Calculations on monoclinic InCrBr3 [P2_1/c, No. 14] ((001)-plane biaxial strain: -1.5%) with LDA yield a largest on-site spin moment of 4.055 μ_B. With r²SCAN, we obtain for K6SbPTe8 [Amm2] a calculated direct gap Eg,dir of 0.550 eV. With PET-OMat-S (machine-learned potential), we obtain for monoclinic Pd4GeSi3 [Pm, No. 6] a mean atomic volume of 15.5 A^3/atom. Calculations on wurtzite CdSe [P63mc] with PBE yield a calculated E_gap of 0.65 eV. In the lab, it shows a band gap of 1.74 eV (300 K). With GLLB-SC, we obtain for triclinic lithium ditungstate [P-1, No. 2] ((001)-plane biaxial strain: -2%) (remark: doubtful) a hole conductivity effective mass (directional harmonic mean) of 3.999 m₀. Calculations on NbSn2S6 [P-3m1] (at 4 GPa) with rVV10 yield a calculated E_gap of 0.00 eV. With MACE-MPA-0 (machine-learned potential), we obtain for rhombohedral lunar caustic [R-3c, No. 167] (at the lattice parameters of NaNO3) an elastic stiffness constant C44 of 10.39 GPa. Calculations on monoclinic RbLiFeO2 [C2/m, No. 12] with PBE+U yield a mean atomic volume of 15.7 A^3/atom. Calculations on tetragonal Cu2CdSiSe4 [I-4, No. 82] with RPBE yield an average electron effective mass of 0.10 m₀. With r²SCAN, we obtain for cubic sodium iodide [Fm-3m, No. 225] a lattice parameter along the a axis of 6.446 Å, a density of 3.717 g/cm^3, a nearest-neighbor distance averaged over all atoms of 3.223 Å, a smallest first-neighbour distance of iodine of 3.223 Å and a maximum first-shell I–neighbour separation r_max of 3.223 Å. As measured, it has a = 6.47 Å (298 K) and a density of 3.667 g/cm³ (cubic, 298 K). With PET-OMat-S (machine-learned potential), we obtain for rhombohedral InSb3Se3Te3 [R3m, No. 160] (remark: doubtful: it includes the strain energy of another functional's geometry) a formation enthalpy of -0.21 eV atom⁻¹. With PBE, we obtain for orthorhombic bismuth orthoniobate [Cmmm, No. 65] a density of 7.006 g/cm^3, a nearest-neighbor distance averaged over all atoms of 2.052 Å, a lattice parameter along the a axis of 7.238 Å, a b lattice parameter of 7.362 Å, a lattice parameter c of 3.255 Å and a Nb-site bond length averaged over the 6 nearest neighbours of 2.028 Å. Measurements on BiNbO4 (phase not stated) find a density of 7.297 g/cm³ (from XRD lattice parameters). With PBE+D3(BJ), we obtain for trigonal In4TeSe2S [P3m1, No. 156] (remark: doubtful: the gap is so narrow that the bands may be crossed or inverted) a calculated direct gap Eg,dir of 0.093 eV. Calculations on Ge2Sc2Te5 [P-3m1] with PBEsol yield a mean atomic volume of 27.6 A^3/atom. With WC, we obtain for BaK2S2 [P-3m1] (+1% uniaxial strain along [11-20]) (remark: doubtful) a hole conductivity effective mass (directional harmonic mean) of 2.463 m₀. Calculations on zincblende magnesium monosulfide with PBE yield a calculated direct gap Eg,dir of 3.105 eV. Calculations on GaP [F-43m] (on the lattice of InP) with HSE06 yield a calculated direct gap Eg,dir of 0.526 eV. Experiment gives unstrained GaP (zincblende, F-43m) a smallest direct gap of 2.78 eV (300 K). Calculations on tetragonal Al2AsN [P4/mmm, No. 123] (under uniaxial strain of -4.5% in the [100] direction, other dimensions fixed) with LDA (remark: without LO-TO splitting) yield an ω_max(Γ) of 502 cm⁻¹. Calculations on α-elemental gallium ((001)-plane biaxial strain: -3.6%) with PBEsol (remark: doubtful) yield a b lattice parameter of 7.372 Å, a lattice parameter c of 4.651 Å and a maximum first-shell Ga–neighbour separation r_max of 2.702 Å. Measurements on Ga (Cmce) find a = 4.511, b = 7.645, c = 4.517 Å (diffraction, on the paper's own axes). With rev-vdW-DF2, we obtain for trigonal Ge2SbGaTe5 [P3m1, No. 156] ((0001)-plane biaxial strain: +0.8%) a mean atomic volume of 28.6 A^3/atom. Calculations on tetragonal LaRh2Ge2 [I4/mmm, No. 139] with LDA yield a formation enthalpy of -0.93 eV atom⁻¹. With PET-MAD-S 1.6 (machine-learned potential), we obtain for Li2GeWSe6 [R3] (remark: without LO-TO splitting) an ω_max(Γ) of 277 cm⁻¹. Calculations on tetragonal La2PbSiO6 [I4/m, No. 87] with MACE-MPA-0 (machine-learned potential) (remark: without LO-TO splitting) yield an ω_max(Γ) of 687 cm⁻¹. With HSE06@PBE, we obtain for rhombohedral GaAlN2 [R3m, No. 160] (ordering with R3m symmetry, 50% of pairs unlike) a calculated E_gap of 3.79 eV.